Simulation summary

HgSnSeTe (space group Amm2) by HSE06 (remark: doubtful: it includes the strain energy of another functional's geometry) => formation energy from the elements -0.13 eV per atom
rhombohedral In2ZnS4 by LDA => formation energy from the elements -0.67 eV per atom
ferruccite (NaBF4) (space group Cmcm, orthorhombic), +2.4% axial strain in the [001] direction by GGA-PBEsol => lattice parameter a 6.829 Å, unit-cell parameter b 6.127 Å, c lattice constant 6.999 Å, D_calc 2.490 g/cm^3, mean nearest-neighbour distance 1.572 Å, minimum first-shell coordination distance d_min of Na 2.378 Å [lab value: NaBF4 (Cmcm): a = 6.842, b = 6.272, c = 6.795 Å (293 K, synchrotron powder XRD, on the paper's own axes); unstrained NaBF4 (orthorhombic, Cmcm): density 2.47 g/cm³ (293 K)]
C9H14F6N2O4 (space group P21) by HSE06+D3(BJ) => conduction-band effective mass 7.73 m0
MnY2S4 (space group Fd-3m, cubic), +3% axial strain in the [001] direction by HSEsol => computed VBM–CBM gap 1.84 eV
Sb3Te4 (space group R-3m, rhombohedral), constrained to the Sb3Se4 lattice by r2SCAN+D3(BJ) => density of states within about 0.2 eV of the Fermi energy 0.459 states/eV per atom
Ca3N2 (space group R-3c, rhombohedral) by r²SCAN => G_Hill 41.17 GPa, Hill-averaged Young's modulus 104.8 GPa, elastic constant C11 140.6 GPa, elastic constant C12 60.62 GPa, elastic constant C13 43.01 GPa
SnCrSrBaO6 (space group F-43m, cubic) by r²SCAN => formation energy from the elements -2.52 eV per atom
AlInCu2O4 (space group P2/m, monoclinic), +1% (100) biaxial strain, out-of-plane dimension fixed by r²SCAN (remark: doubtful) => hole effective mass mh* harmonically averaged over directions 1.213 m0
Au2SmLiP2 (space group P-3m1, trigonal) by GGA-PBEsol => magnetic moment per atom 0.89 μB/atom
LaHg5Sr4 (space group P4/mmm, tetragonal) by r2SCAN+rVV10 => mean atomic volume 30.1 Å3/atom
Nb2MnIn (space group P4/mmm), -1.5% biaxial strain in the (001) plane by mTASK => density of states within about 0.2 eV of the Fermi energy 0.594 states/eV per atom, mean carrier speed at the Fermi energy 4.433 10⁵ m/s